Calculations on rhombohedral AgCNS [#160] with PET-OMAD-S (machine-learned potential) yield a formation enthalpy of 0.27 eV atom⁻¹. In experiments on AgCNS (C2/c), the formation enthalpy is 21 kcal/mol.

Calculations on cubic tellurium [#221] (under 4.5 GPa pressure) with PET-OMAD-S (machine-learned potential) yield an average volume per atom of 28.9 A^3/atom. Experimentally, Te (P3121) at ambient pressure has a volume of 33.99 Å³/atom (diffraction).

With PET-MAD-S 1.6 (machine-learned potential), we obtain for ScZr4Mg [Cmmm] (remark: without LO-TO splitting) a highest optical phonon frequency at Γ of 246 cm-1.

Calculations on FeIr3 [P4/mmm] (+3.6% biaxial strain in the (110) plane) with PET-OMat-S (machine-learned potential) yield a frequency of the highest optical mode at Γ in the computed cell of 188.1 cm-1, an E_strained − E_unstrained of 57.78 meV per atom and a mean in-plane stress σ∥ (positive = tensile) of 18.04 GPa.

With PBEsol0, we obtain for rhombohedral zinc silicon nitride [#160] (lattice fixed to that of ZnGeN₂) a theoretical band gap Eg of 2.24 eV.

With rMS-RPBEl, we obtain for trigonal AsBiCd [#156] an average volume per atom of 26.5 A^3/atom.

With PBEsol, we obtain for hcp Sc [P63/mmc] a N(E) within ~0.4 eV of EF of 1.697 states/eV per atom, an isotropically averaged Drude plasma energy of 3.947 eV, an unscreened plasma energy in the basal plane of 3.220 eV, a c-axis Drude plasma frequency of 5.100 eV, an orientation-averaged ρλ product of 8.687 10⁻¹⁶ Ω m² and a basal-plane resistivity scaling figure of merit (ρ0λ) of 13.58 10⁻¹⁶ Ω m².

With rMS-RPBEl, we obtain for Co3InN [Pm-3m] (remark: doubtful) a formation enthalpy of 0.04 eV atom⁻¹.

With r2SCAN, we obtain for KNaMgZnP2 [Pmm2] a relative permittivity εr (electronic contribution, averaged over directions) of 6.639 and a static refractive index n(0) averaged over directions of 2.577.

With HSE06, we obtain for monoclinic CaHfNa₂Te₄ [#10] (-1.6% biaxial strain parallel to (001)) a theoretical band gap Eg of 0.75 eV.

With optB88-vdW, we obtain for CaAuAs [P-6m2] (+3% uniaxial strain along [1-100]) an average volume per atom of 23.2 A^3/atom.

Calculations on orthorhombic GaRuSc [#74] with PBEsol (remark: without LO-TO splitting) yield a highest optical phonon frequency at Γ of 340 cm-1.

With PBEsol, we obtain for monoclinic BaBrClH [#6] (+1% biaxial strain parallel to (001)) an ε(0) of 9.0.

Calculations on Ba3GeS4O [R3m] with PBEsol (remark: doubtful) yield a harmonic mean of the directional hole effective masses of 1.025 m0.

Calculations on tetragonal GaGeSrZn₂ [#107] with HSE06 (remark: without LO-TO splitting) yield a highest optical phonon frequency at Γ of 219 cm-1.

With PET-MAD-S 1.6 (machine-learned potential), we obtain for cubic AlF₆La [#225] a Hill-averaged shear modulus GH of 28.17 GPa, a Young's modulus (Voigt–Reuss–Hill average) of 75.85 GPa, an elastic tensor component C11 of 199.1 GPa, an elastic tensor component C12 of 23.84 GPa, an elastic tensor component C44 of 9.90 GPa and a Hill-averaged Poisson ratio of 0.346.